Simulation summary

crystal, symmetry, case, method, remark, result, observed
germanium, -, ultrathin sheet, PBEsol, -, work function 4.78 eV, -
Al6Te2Se3S, #8, -, PET-OMAD-S+D3(BJ) (machine-learned potential), -, lowest optical phonon at the zone centre (negative if imaginary) 44.55 cm⁻¹, -
Ga2AlAsSb2, #44, sheared by +4.5% between the [001] and [100] axes, GW (G0W0@PBE), doubtful: the gap is so narrow that the bands may be crossed or inverted, calculated smallest direct gap 0.112 eV, -
AgBiSeTe, #160, -, PBE+D3(BJ), -, calculated band gap 0.50 eV, -
TiAg, P-6m2, -, PBEsol, -, density of states within about 0.2 eV of the Fermi level 1.289 states/eV per atom; mean Fermi velocity 2.693 10⁵ m/s, -
Hf4PtZn, #12, -, LDA, -, density of states within about 0.2 eV of the Fermi level 0.620 states/eV per atom, -
Mg3Hg3As2P, P-6, -, PBEsol+D3(BJ), doubtful, density of states within about 0.2 eV of the Fermi level 0.281 states/eV per atom, -
MoB, I41/amd, -1.6% biaxial strain in the (001) plane, LDA, -, lattice constant a 3.041 Å; lattice constant c 17.02 Å; density 9.015 g/cm³; mean distance to the nearest neighbour 2.048 Å; shortest distance from B to its first shell of neighbours 1.830 Å; longest distance from B to its first shell of neighbours 1.830 Å, "unstrained MoB (B_g (MoB type), I41/amd): a = 3.103, c = 16.95 Å; unstrained MoB (α, tetragonal, I41/amd): density 8.77 g/cm³ (theoretical density)"
natrite (sodium carbonate), -, "+3% [001] uniaxial strain, lateral dimensions fixed", PBEsol, -, electron effective mass 0.61 electron masses, -
L12 Fe3Ga, -, -, PBEsol, -, lattice constant a 3.618 Å; density 8.320 g/cm³; mean distance to the nearest neighbour 2.558 Å, a = 3.679 Å (diffraction)
BiSb3Se4Te2, -, "ultrathin sheet, biaxial strain ε_∥ = +0.8%", r2SCAN+rVV10, -, calculated smallest direct gap 1.218 eV, -
AgLaI4, #26, -, SCAN, -, hole mass (harmonic mean over directions) 1.722 m_e, -